We ran r2SCAN on tungsten trioxide (#221) (+1.5% biaxial strain in the (110) plane) (remark: without LO-TO splitting) and found that its maximum zone-center phonon frequency (no LO-TO splitting) is 591 cm⁻¹.
We ran LDA on ordered Si0.125Ge0.875 (#25) (remark: without LO-TO splitting) and found that its maximum zone-center phonon frequency (no LO-TO splitting) is 397 cm⁻¹.
We ran MACE-MPA-0 (machine-learned potential) on a 2D slab of Sb2SeTe2 (+1% uniaxial strain along a shortest lattice vector, other dimensions held) (remark: without LO-TO splitting) and found that its maximum zone-center phonon frequency (no LO-TO splitting) is 186 cm⁻¹.
When CsO (P-62m) is calculated with PBEsol (remark: without LO-TO splitting), the maximum zone-center phonon frequency (no LO-TO splitting) is 849 cm⁻¹. As measured, CsO (Immm) has a highest zone-centre phonon of 742.5 cm⁻¹ (powder, Raman).
When Al2PSb (R3m) (+3.6% shear strain between [1-100] and [11-20]) is calculated with PBEsol (remark: without LO-TO splitting), the maximum zone-center phonon frequency (no LO-TO splitting) is 418 cm⁻¹.
When BLiSe2 (#156) is calculated with LDA (remark: without LO-TO splitting), the maximum zone-center phonon frequency (no LO-TO splitting) is 798 cm⁻¹.
When Sc2ZrN2S2 (P-6m2) is calculated with PBE (remark: without LO-TO splitting), the maximum zone-center phonon frequency (no LO-TO splitting) is 668 cm⁻¹.
When W2SeO9 (Cmmm) is calculated with PET-OMAD-S (machine-learned potential) (remark: without LO-TO splitting), the maximum zone-center phonon frequency (no LO-TO splitting) is 937 cm⁻¹.